First-principles data

As measured, WSSe (R3m) has an optical gap of 1.84 eV (film, 1 layer, photoluminescence band centre).
Task: estimate the SCAN result for WSSe (R3m).
Answer: calculated VBM–CBM gap 0.97 eV

Q: What does PW91 give for the point defect S_N (next to 6 Nb) in Nb2WCN2 (P3m1) (1 in 8) (remark: doubtful: it includes the strain energy of another functional's geometry)?
A: The substitutional energy is 2.19 eV.

Task: estimate the PBEsol result for the point defect I_Se (6-fold site) in a sheet of Bi2Sb2As2Se2Te7 (1 in 4) (remark: doubtful).
Answer: workfunction 4.30 eV

Q: What does PBE give for PdNi4 (R-3m)?
A: The a is 2.587 angstrom, the cell length c is 30.96 angstrom, the mass density is 9.468 g/cm^3, the mean nearest-neighbour (NN) spacing is 2.493 angstrom and the smallest interatomic separation is 2.470 angstrom.

Q: What does PBEsol give for the (11-20) face of ordered MgS0.25Se0.75 (P-6m2) (6.7 Å film)?
A: The E_vac − E_CBM is 3.23 eV.

Task: estimate the PBEsol result for CrMo3C2N2 (P-3m1) (remark: doubtful).
Answer: enthalpy of formation -0.42 eV atom⁻¹

Task: estimate the optB88-vdW result for the point defect V_S^× in HfSSe (P3m1) (27-atom cell).
Answer: calculated largest spacing between adjacent energy levels near the Fermi level 0.938 eV and calculated gap between the highest occupied and lowest unoccupied levels 0.000 eV

Q: What does SCAN give for a neutral H interstitial in cubic SrTiO3 (Pm-3m) (40-atom cell, from the pure elements) (remark: doubtful: it includes the strain energy of another functional's geometry)?
A: The E_f is 3.49 eV.

Task: estimate the r2SCAN+rVV10 result for the (10-10) face of Pd6GeSi2 (P-62m) (22.7 Å film).
Answer: N(E) within ~0.2 eV of EF 0.204 states/eV per atom

Task: estimate the AM05 result for a (110) film of NiZn (about 12 Å thick, with Ag for the outermost Zn) (remark: doubtful).
Answer: N(E) within ~0.2 eV of EF 0.553 states/eV per atom

Q: What does r2SCAN+rVV10 give for a two-dimensional structure of MnSb2F12 (P-1) (2 layers) (remark: doubtful)?
A: The hole conductivity effective mass (directional harmonic mean) is 4.145 m₀.

Q: What does RPBE give for the (11-20) face of ordered ZnS0.75Te0.25 (P3m1) (7.8 Å film)?
A: The E_vac − E_CBM is 3.25 eV.